First-principles data

crystal	symmetry	case	expt.	method	remark	result
Mn2Ir2Co2GaSi	P-4m2	-0.75% biaxial strain in the (001) plane	-	DFT-HSE06	-	density of states within about 0.2 eV of the Fermi energy 0.285 states/eV per atom; spin polarization P close to the Fermi level -2.68 %; maximum local spin moment 3.879 μB; E_strain 1.050 meV atom⁻¹; average in-plane stress (tensile positive) -1.703 GPa
TaNbN2	P-3m1	+1.5% biaxial strain in the (11-20) plane	-	DFT-HSE06	-	density of states within about 0.2 eV of the Fermi energy 0.161 states/eV per atom
Zr4RuSi4	C2/m	+3.6% shear strain between [010] and [001]	-	revTPSS	-	density of states within about 0.2 eV of the Fermi energy 0.477 states/eV per atom
Ru2NiAl2	I4mm	-1.2% uniaxial strain along [001]	-	vdW-DF3-opt2	-	density of states within about 0.2 eV of the Fermi energy 1.087 states/eV per atom
Au2AgPd2Zn2	C2/m	on the lattice of Au2AgCu2Zn2	-	DFT-HSE06	-	density of states within about 0.2 eV of the Fermi energy 0.267 states/eV per atom
Co2B3	P63/mmc	on the lattice of Ru2B3	-	TPSS	-	density of states within about 0.2 eV of the Fermi energy 0.761 states/eV per atom
TaNbCo4Mo2	P-4m2	-	-	DFT-PBEsol	-	density of states within about 0.2 eV of the Fermi energy 1.308 states/eV per atom
C15 CaNi2	Fd-3m	-	-	PBEsol+SOC	-	density of states within about 0.2 eV of the Fermi energy 0.887 states/eV per atom
Rb2IrCl2Br4	I4/mmm	on the lattice of Cs2IrCl2Br4	-	MS-PBEl	-	density of states within about 0.2 eV of the Fermi energy 0.750 states/eV per atom; spin polarization P close to the Fermi level -87.08 %; maximum local spin moment 0.624 μB
YScSe	P4/nmm	-0.8% biaxial strain in the (001) plane	-	DFT-PBEsol	-	density of states within about 0.2 eV of the Fermi energy 0.785 states/eV per atom; E_strain 1.551 meV atom⁻¹; average in-plane stress (tensile positive) -1.447 GPa
Co2N (dicobalt nitride)	Pnnm	-	-	DFT (LDA)	-	density of states within about 0.2 eV of the Fermi energy 0.879 states/eV per atom
Hf2Co3Ni4	C2/m	-	-	DFT-PBEsol	-	density of states within about 0.2 eV of the Fermi energy 0.923 states/eV per atom; spin polarization P close to the Fermi level -21.31 %; maximum local spin moment 0.892 μB
La4PtPS2	P2/m	-	-	GAM	-	density of states within about 0.2 eV of the Fermi energy 0.995 states/eV per atom
Si5C3	P-4m2	at 1.5 GPa	-	vdW-DF-C09	doubtful	density of states within about 0.2 eV of the Fermi energy 0.229 states/eV per atom
hexagonal iron germanide	-	-3% uniaxial strain along [0001]	unstrained FeGe (B35-type hexagonal kagome (CoSn type), P6/mmm): ordered moment = 1.5 μB (single crystal, for Fe, neutron scattering)	r²SCAN+SOC	-	density of states within about 0.2 eV of the Fermi energy 0.536 states/eV per atom; maximum local spin moment 2.291 μB; magnitude of the largest atomic orbital magnetic moment 0.045 μB
2H-NbSe2	P63/mmc	+4.5% uniaxial strain along [1-100]	-	r²SCAN+D3(BJ)	-	density of states within about 0.2 eV of the Fermi energy 0.944 states/eV per atom; E_strain 17.74 meV atom⁻¹; uniaxial stress (+ tensile, − compressive) 5.680 GPa
UAsTe	P4/nmm	-	UAsTe (I4/mmm): ordered moment = 1.59 μB (for U, at liquid helium temperature, by neutron diffraction)	optB86b-vdW	-	density of states within about 0.2 eV of the Fermi energy 2.439 states/eV per atom; spin polarization P close to the Fermi level 88.29 %; maximum local spin moment 2.203 μB
ScHfPd4Si2	Amm2	-	-	DFT-HSE06	-	density of states within about 0.2 eV of the Fermi energy 0.334 states/eV per atom
LaNiAl	P-62m	+2.4% biaxial strain in the (0001) plane	-	vdW-DF3-opt2	-	density of states within about 0.2 eV of the Fermi energy 0.800 states/eV per atom
Ir3CuAl4	P2/m	-	-	MVS	-	density of states within about 0.2 eV of the Fermi energy 0.293 states/eV per atom
Re3S3Se2Te	Cm	-	-	r²SCAN+D3(BJ)	-	density of states within about 0.2 eV of the Fermi energy 0.324 states/eV per atom
CaAg6Ge2	P4/mmm	+1% biaxial strain in the (001) plane	-	DFT-HSE06	-	density of states within about 0.2 eV of the Fermi energy 0.229 states/eV per atom; E_strain 1.083 meV atom⁻¹; average in-plane stress (tensile positive) 0.782 GPa
Ni3Fe	P63/mmc	-	Fe0.25Ni0.75 (Pm-3m): ordered moment = 3.1 μB (single crystal, for Fe, 300 K, atomically ordered, neutron scattering)	DFT-r2SCAN	-	density of states within about 0.2 eV of the Fermi energy 0.648 states/eV per atom; spin polarization P close to the Fermi level -60.07 %; Hill-averaged shear modulus GH 102.2 GPa; E_Hill 264.5 GPa; maximum local spin moment 3.188 μB; structural energy difference relative to the Pm-3m form 21.48 meV atom⁻¹
K2ZrTaN6	Fm-3m	-	-	DFT (LDA)	-	density of states within about 0.2 eV of the Fermi energy 1.165 states/eV per atom